Crystal & Space group & Case & Method & Result & measured \\
\hline
α-cristobalite GeO$_{2}$ & P4$_{1}$2$_{1}$2, tetragonal & +2.4% [100]/[001] shear strain & PBEsol & CBM effective mass 0.45 mₑ & - \\
ferruccite (NaBF$_{4}$) & Cmcm, orthorhombic & [001] axis strained uniaxially by +1.2% & LDA & volume per atom 11.1 Å³ per atom & unstrained NaBF4 (Cmcm): volume 12.11 Å³/atom (diffraction) \\
Y$_{2}$HfCu$_{6}$ & P6/mmm, hexagonal & - & r2SCAN & theoretical density 8.016 g/cm^3; average nearest-neighbour interatomic distance 2.567 Å; a 7.255 Å; unit-cell parameter c 3.352 Å; ⟨d⟩ from the Hf site to its 12 NNs 2.911 Å & - \\
BaSrZnBi$_{2}$ & Cmc2$_{1}$, orthorhombic & - & MACE-MPA-0 (machine-learned potential) & B$_{0}$ 26 GPa & - \\
SrH$_{2}$F$_{4}$ & Fddd, orthorhombic & same cell size and shape as CaH$_{2}$F$_{4}$ & DD-RSH-CAM & calculated E$_{g}$^dir 14.65 eV & - \\
Y$_{4}$Ir$_{7}$Pb$_{6}$ & Im$\bar{3}$m, cubic & [001] axis strained uniaxially by +1% & PBEsol & calculated band gap E$_{g}$ 0.00 eV & - \\
Y$_{2}$WO$_{6}$ & C2/m, monoclinic & - & PBEsol & average Y-site bond length (first coordination sphere) 2.371 Å & - \\
IrCu$_{2}$Al$_{4}$ & Cmmm, orthorhombic & - & r2SCAN & volume per atom 14.3 Å³ per atom & - \\